IrSi2 (space group Cmce, orthorhombic); r2SCAN+SOC; average DOS within approximately ±0.4 eV of the Fermi level 0.217 states/eV per atom
Pt5S3Se5Te2 (space group P3m1), at 6 GPa; HSE06+D3(BJ); average DOS within approximately ±0.4 eV of the Fermi level 0.215 states/eV per atom
D022 NbAl3 (space group I4/mmm); LDA; average DOS within approximately ±0.4 eV of the Fermi level 0.171 states/eV per atom
MgGa (space group Cmmm, orthorhombic); r2SCAN+D3(BJ); average DOS within approximately ±0.4 eV of the Fermi level 0.306 states/eV per atom
LaCoNiGa5 (space group Imm2); BLYP; average DOS within approximately ±0.4 eV of the Fermi level 0.494 states/eV per atom; alloy formation enthalpy from the Immm parent compounds LaCo2Ga5 and LaNi2Ga5 -3.164 meV per atom
CrPd4Au (space group Pmmm); PBEsol; average DOS within approximately ±0.4 eV of the Fermi level 1.037 states/eV per atom; spin polarisation of the electronic states near the Fermi level 36.70 %; largest normal-mode wavenumber at the simulation cell's Brillouin-zone center 230.7 cm-1; largest on-site spin moment 2.547 Bohr magnetons
Rh4As4Te3S (space group Cm, monoclinic); TASK; average DOS within approximately ±0.4 eV of the Fermi level 0.101 states/eV per atom
CuAu-I-type PtMn, +2.25% (110) biaxial strain, out-of-plane dimension fixed; SCAN; average DOS within approximately ±0.4 eV of the Fermi level 0.350 states/eV per atom; largest on-site spin moment 4.093 Bohr magnetons; vs lab value: unstrained PtMn (P4/mmm): ordered moment 4.3 μB (powder, for Mn, 295 K, neutron diffraction)
LaPd5Sn2 (space group I4/mmm); LAK; average DOS within approximately ±0.4 eV of the Fermi level 0.293 states/eV per atom
Co4GaSn3 (space group Pmmm, orthorhombic); r2SCAN; average DOS within approximately ±0.4 eV of the Fermi level 0.259 states/eV per atom; spin polarisation of the electronic states near the Fermi level 7.83 %; largest normal-mode wavenumber at the simulation cell's Brillouin-zone center 243.6 cm-1; largest on-site spin moment 0.983 Bohr magnetons
Ba2CdIn (space group Immm); PBEsol; average DOS within approximately ±0.4 eV of the Fermi level 0.736 states/eV per atom
La2AsTe (space group C2/m, monoclinic); LDA; average DOS within approximately ±0.4 eV of the Fermi level 0.471 states/eV per atom
ZrTaMn2 (space group Cmmm, orthorhombic); r2SCAN; average DOS within approximately ±0.4 eV of the Fermi level 0.729 states/eV per atom; spin polarisation of the electronic states near the Fermi level -50.92 %; largest normal-mode wavenumber at the simulation cell's Brillouin-zone center 273.2 cm-1; largest on-site spin moment 0.555 Bohr magnetons
Sc6Bi2SbS3 (space group C2/m, monoclinic); r2SCAN; average DOS within approximately ±0.4 eV of the Fermi level 0.474 states/eV per atom
NbAu4 (space group I4/m, tetragonal); PBEsol; average DOS within approximately ±0.4 eV of the Fermi level 0.764 states/eV per atom
MoZr2N (space group C2/m, monoclinic); N12; average DOS within approximately ±0.4 eV of the Fermi level 0.723 states/eV per atom
AlB2-type TiB2 (space group P6/mmm, hexagonal); r2SCAN+D3(BJ); average DOS within approximately ±0.4 eV of the Fermi level 0.130 states/eV per atom
TiV3C4 (space group Pm-3m); HSE06; average DOS within approximately ±0.4 eV of the Fermi level 0.361 states/eV per atom
La6Sb2Bi3As (space group C2, monoclinic); v2-sregTM; average DOS within approximately ±0.4 eV of the Fermi level 0.177 states/eV per atom
Cd3HgSb4P4 (space group R3m, rhombohedral); HISS (remark: doubtful); average DOS within approximately ±0.4 eV of the Fermi level 0.322 states/eV per atom
Y5ScSe3S3 (space group Cm, monoclinic); HSE06; average DOS within approximately ±0.4 eV of the Fermi level 0.182 states/eV per atom; alloy formation enthalpy from the R3m parent compounds Sc2SeS and Y2SeS 18.41 meV per atom
Sr3MgAg2 (space group P4/mmm); HSE06; average DOS within approximately ±0.4 eV of the Fermi level 0.704 states/eV per atom
Cu5NiSn3Sb3 (space group R3, rhombohedral); TPSS; average DOS within approximately ±0.4 eV of the Fermi level 0.399 states/eV per atom
Ta6Zn2AlIn3 (space group I4mm); optB88-vdW; average DOS within approximately ±0.4 eV of the Fermi level 0.446 states/eV per atom